DFT results

Compound & Space group & System & Functional & Result & lab value \\
\hline
LuCo$_2$B$_2$ (116) & I4/mmm, tetragonal & spin-restricted & DFT (r2SCAN) & work function φ 3.79 eV & - \\
Zr$_{15}$Ni$_{16}$Sn$_{14}$Sb$_2$ & I$\bar{4}$2m, tetragonal & - & DFT (r2SCAN) & mass per unit volume 7.69 g/cc; formation energy with respect to competing phases 40 meV/atom; cohesive energy per atom 5.18 eV per atom; electronic DOS g(E$_F$) 0.42 per eV per atom & - \\
SrYSc$_4$Ga$_2$Si$_2$S$_2$ & Pmmn, orthorhombic & - & DFT (r2SCAN) & modulus of elasticity in shear 57 GPa; tensile modulus 139 GPa & - \\
Ca$_2$YbCd$_2$As$_2$Se$_2$ & R$\bar{3}$m, rhombohedral & point defect $\mathrm{V_{Se}}^{×}$ & DFT (r2SCAN) & vacancy-induced Δμ$_{tot}$ 0.00 Bohr magnetons & - \\
Hf$_3$C$_2$As$_2$ & R$\bar{3}$m, rhombohedral & - & DFT (PBEsol) & mass per unit volume 11.30 g/cc; formation energy with respect to competing phases 137 meV/atom; electronic DOS g(E$_F$) 0.22 per eV per atom & - \\
Bi$_5$Ti$_2$Ta$_{15}$Nb$_2$O$_{54}$ & P1, triclinic & - & r2SCANh & mass per unit volume 8.15 g/cc; formation energy with respect to competing phases 39 meV/atom & - \\
NaCuHgHfO$_4$ & P$\bar{1}$, triclinic & - & hybrid DFT (HSE06) & calculated band gap 2.49 eV & - \\
W$_7$Re$_2$B$_4$C$_7$ & P$\bar{6}$m2, hexagonal & Cu in dilute solid solution & DFT (r2SCAN) & solution energy of Cu relative to its pure element 2.87 eV; enthalpy of solution of Cu at saturation 2.87 eV; V(cell with one Cu solute) − V(pristine cell) -0.3 Å3; ΔH$_{sol}$(saturation) − ΔH$_{sol}$(elemental reference) 0.00 eV & - \\
Fe$_3$Pd$_8$ & C2/m, monoclinic & - & DFT (r2SCAN) & E$_f$ -0.15 eV per atom & - \\
RbGaGe$_4$Se$_{10}$ & I$\bar{4}$, tetragonal & - & r2SCAN+rVV10 & E$_f$ -0.48 eV per atom & - \\
Li2Al2W3TeO16 & P1 & - & DFT (r2SCAN) & modulus of elasticity in shear 82 GPa; tensile modulus 208 GPa & - \\
ZrCuGa & F-43m & - & r2SCANh & calculated band gap 0.22 eV & - \\
SmNiO$_3$ & R$\bar{3}$, rhombohedral & - & hybrid DFT (HSE06) & E$_f$ -2.35 eV per atom & - \\
TiNb$_2$WMoTc$_2$ & Pnma, orthorhombic & - & DFT (r2SCAN) & E$_f$ -0.35 eV per atom & - \\
CaY4AgAlBi & P4/mbm & neutral Bi vacancy, Bi-rich & DFT (r2SCAN) & E$_{form}$ 3.85 eV & - \\
CoPt$_2$ (103) & I4/mmm, tetragonal & slab: large & DFT (r2SCAN) & fluorine adsorption energy calculated with the r²SCAN functional -0.32 eV & - \\
RbWO$_3$ (211) & Pm$\bar{3}$m, cubic & - & DFT (r2SCAN) & surface energy per unit area 0.85 J m-2 & - \\
MgRhSn$_2$ (010) & C2/m, monoclinic & - & DFT (r2SCAN) & work function φ 4.33 eV & - \\
LiMgSbO$_4$ & P4$_1$22, tetragonal & - & a hybrid's calculation of manganese's light (HSE06 ΔSCF on r2SCAN+U's structure, scaled to measurement) & emission energy E$_{em}$ of Mn²⁺ 2.28 eV & - \\
Ca$_7$H$_{12}$Cl$_2$ & P$\bar{6}$, hexagonal & - & hybrid DFT (HSE06) & calculated minimum direct band gap 5.01 eV & - \\
scheelite-type KRuO$_4$ & - & - & DFT (r2SCAN) & atomic volume 16.8 Å³ per atom & volume = 17.03 Å³/atom (diffraction) \\
In$_2$SbSe$_2$ & C2/m, monoclinic & - & r2SCAN+rVV10 & E$_f$ -0.52 eV per atom & - \\
Ca$_{27}$SiC$_{26}$Se$_9$ & P3m1, trigonal & - & B3LYP & calculated band gap including spin-orbit coupling 2.26 eV; mass per unit volume 2.83 g/cc; formation energy with respect to competing phases 91 meV/atom & - \\
Hf3SiO8 & I-42m & - & DFT (r2SCAN) & E$_f$ -3.59 eV per atom & - \\
BaLaCuS$_3$ & Pnma, orthorhombic & - & DFT (r2SCAN) & magnetic moment 0.00 Bohr magnetons per atom & - \\
Ta5Mo2C8 & I4/mmm & - & DFT (r2SCAN) & magnetic moment 0.00 Bohr magnetons per atom & - \\
SrMgO2 & Pnma & - & hybrid DFT (HSE06) & calculated band gap 4.69 eV & - \\
ZnSiN$_2$ & P3m1, trigonal & - & a calculation of effective masses (r2SCAN on HSE06's structure, without spin-orbit coupling) & electron effective mass for density of states calculations 0.27 m_e; hole DOS mass 4.14 m_e; ⟨m$_h$*⟩ 1.40 m_e; minimum energy separation to the next conduction band for states near the CBM 3.21 eV; lightest principal electron mass 0.27 m_e; heaviest principal electron mass 0.30 m_e & - \\
LiMgMnIn$_{12}$Ga$_2$As$_{16}$ (101) & C2, monoclinic & - & r2SCAN+rVV10 & surface energy per unit area 0.71 J m-2 & - \\
La$_4$Bi$_2$O$_9$ (101) & P1, triclinic & - & DFT (r2SCAN) & surface energy per unit area 0.50 J m-2 & - \\
Sc$_6$GeTe$_5$ (131) & C2/m, monoclinic & - & DFT (r2SCAN) & work function φ 3.43 eV & - \\
AgAl$_2$F$_7$ (010) & Imma, orthorhombic & - & DFT (r2SCAN) & surface energy per unit area 0.66 J m-2 & - \\